Formula & Space group & Case & expt. & Theory & Remark & Result \\
\hline
ordered Ga$_{1.5}$Al$_{0.5}$NP & No. 8 & - & - & GGA-PBEsol & - & shortest distance from N to its first shell of neighbours 1.877 Å; longest distance from N to its first shell of neighbours 2.110 Å \\
Ga6PAs5 & P3m1 & - & - & PET-OMAD-S (machine-learned potential) & - & volume 22 Å³/atom \\
Br$_3$Ti & - & 2D sheet, -0.75% biaxial strain in its plane & - & MS2 & doubtful: the run may have ended in a false, metastable or unconverged electronic or spin state & work function 5.2 eV \\
CN$_3$Zr$_4$ & No. 221 & - & - & MACE-MPA-0 (machine-learned potential) & - & bulk modulus 246 GPa \\
PbSe$_2$Zn & No. 166 & - & - & DFT-LDA & - & energy of formation -0.4 eV/atom \\
Y2GeSiO7 & Cm & +0.75% uniaxial strain along [001] & - & MACE-MPA-0 (machine-learned potential) & - & volume 14 Å³/atom \\
CoNi & No. 221 & - & - & r²SCAN & doubtful: it includes the strain energy of another functional's geometry & energy relative to the P2/m structure 130.8 meV/atom \\
CsCl-type BrRb & - & +1.5% uniaxial strain along [110] & - & PW91 & - & mean electron mass 0.32 m_e \\
AlC$_2$CuO$_6$ & No. 148 & - & - & GGA-PBEsol & - & bulk modulus 110 GPa \\
AlCoPt & No. 216 & - & - & GGA-PBEsol & - & density of states within about 0.2 eV of the Fermi level 1.301 states/eV per atom; mean Fermi velocity 2.224 10⁵ m/s; spin polarisation near the Fermi level -70.30 %; largest spin moment on one atom 1.658 μB; Drude plasma energy (mean over directions) 5.108 eV; resistivity times mean free path, ρλ (mean over directions) 9.674 10⁻¹⁶ Ω m² \\
Fe$_2$O$_3$ & No. 167 & -1% uniaxial strain along [0001] & unstrained Fe2O3 (R-3c): volume 10.06 Å³/atom (diffraction) & MACE-MPA-0 (machine-learned potential) & - & volume 11 Å³/atom \\
CrI$_2$ & - & 2D sheet & - & GGA-PBE & - & largest spin moment on one atom 3.644 μB \\
S$_7$SeSnW$_3$ & No. 156 & on the lattice of W3VS7Se & - & r²SCAN & - & calculated band gap 0.0 eV \\
B2 AlPt & - & -1.5% biaxial strain in the (001) plane & - & GGA-PBE & without LO-TO splitting & top optical phonon 216 cm-1 \\
ordered In$_{0.25}$Al$_{0.75}$N & No. 6 & - & - & GGA-PBE & - & mean distance from the Al site to its 4 nearest neighbours 1.931 Å \\
Al$_{11}$Ti$_3$W$_2$ & No. 99 & -0.8% uniaxial strain along [110] & - & EAM (force field) & - & volume 17 Å³/atom \\